Computed values

bismuth monotelluride (BiTe) (space group Fm3̄m, no. 225)
functional: LAK
mean atomic volume: 36 Å3/atom
measured: volume 33.85 Å³/atom (diffraction)

silver niobium oxide (AgNbO₃) (space group C2/m, no. 12)
functional: DFT (PBEsol)
lowest ω_opt(Γ) (< 0 if imaginary): -62.15 cm-1